Computed values

## U2Mo2C3 (C2/m, monoclinic), wavelength: 633, thickness: 10
PBEsol, from the optical spectrum results
free-carrier plasma energy: 2.22 eV

## Rb2AgGaAs2 (Ibam, orthorhombic)
r2SCAN+rVV10 results
average volume per atom: 27 Å^3/atom

## LaBiTe3 (R3m, rhombohedral)
optB86b-vdW results
E_form: -0.8 eV per atom

## TmYO2Cl2 (P3m1), temperature: 300, mass of: Y, mass: 168.9
Boltzmann equation in r2SCAN+D4, with Y's mass set to 168.9 results
r2SCAN Boltzmann-transport lattice thermal conductivity κ_lat at room temperature, averaged over x, y and z, with the mass of one element artificially changed: 12.17 W/mK
isotopically pure average lattice thermal conductivity at room temperature (r2SCAN, BTE, one element's mass changed): 12.27 W/mK
average phonon linewidth-to-frequency ratio at room temperature from the r2SCAN Boltzmann transport equation with the mass of one element modified: 1.10 %
wave-like tunneling fraction of the lattice thermal conductivity at room temperature from the Boltzmann transport equation in r2SCAN with the mass of one element altered: 1.00 %
four-phonon contribution to the total scattering rate of heat-carrying phonons at room temperature with one element's mass modified (BTE, r2SCAN): 4.0 %
κ-weighted median phonon MFP at room temperature with mass substitution on one element (Boltzmann transport, r2SCAN meta-GGA): 42.9 nm

## LiBC (lithium borocarbide) (P63/mmc, hexagonal)
r²SCAN results
remark: without LO-TO splitting
top zone-centre optical mode: 1183 cm⁻¹
experiment: highest zone-centre phonon 1172 cm⁻¹ (powder, 295 K, micro-Raman)

## cubic spinel zinc orthogermanate (Fd-3m, cubic)
r²SCAN results
net magnetization: 0.0 μ_B/atom

## La2NbRh3Be12 (P6/mmm, hexagonal)
r²SCAN results
E_form: -0.4 eV per atom

## Mn5FeAs4 (P-4m2, tetragonal), double counting: fixed, bands: r2scan, kelvin: 600, wavelength: 5000
r2SCAN+DMFT at 600 K with no U on the anions and a fixed double counting results
PM-phase bandgap E_g in the DMFT calculation of optical spectra: 0.0 eV
reflectivity at 5000 nm (DMFT): 71 %
α_DMFT(λ = 5000 nm): 14.6 per μm
∫σ_DMFT(ω)dω/∫σ_band(ω)dω for ħω below 0.5 eV: 36 %
solar-weighted absorptance of a smooth, flat surface from dynamical mean-field theory: 52 %
DMFT luminous transmittance of a 10 nm thick metallic film: 34 %

## K2Zn3Sn2Sb6 (I-43m, cubic)
r²SCAN results
calculated E_g: 0.7 eV

## Sr2Fe2O5 (010) (Ima2, orthorhombic)
r²SCAN results
remark: perhaps lowered by a distortion
γ_surf: 1.1 J m-2

## Cs2MgSnTe4 (I-42m, tetragonal)
r2SCAN+rVV10 results
average volume per atom: 39 Å^3/atom

## Zn4B6O13 (I-43m, cubic)
r²SCAN results
α_V/3 at room temperature (r2SCAN, full QHA): 3.3 ppm/°C
degree of cancellation of the positive thermal expansivity contribution by negative-γ phonon modes at room temperature (r2SCAN meta-GGA): 2 %

## MoAlGe (Fdd2)
r²SCAN results
average volume per atom: 15 Å^3/atom

## Al8Si (I4/mmm, tetragonal)
r²SCAN results
average volume per atom: 16 Å^3/atom

## Cs2Cu2GeSe4 (Ibam, orthorhombic)
HSE results
average volume per atom: 28 Å^3/atom

## Ag2Sn2Te3 (011) (P21/c, monoclinic)
r2SCAN+rVV10 results
γ_surf: 0.4 J m-2